Calculated properties

crystal; symmetry; case; method; remark; result; lab value
Mg3B2O6; Pnnm; +1.5% biaxial strain in the (010) plane; PET-MAD-S 1.6 (machine-learned potential); -; volume 9.5 Å³/atom; unstrained Mg3B2O6 (Pnnm): volume 9.29 Å³/atom (diffraction)
In3P2As; Pmn21; -; PBEsol+D3(BJ); doubtful: it includes the strain energy of another functional's geometry; energy of formation -0.14 eV/atom; -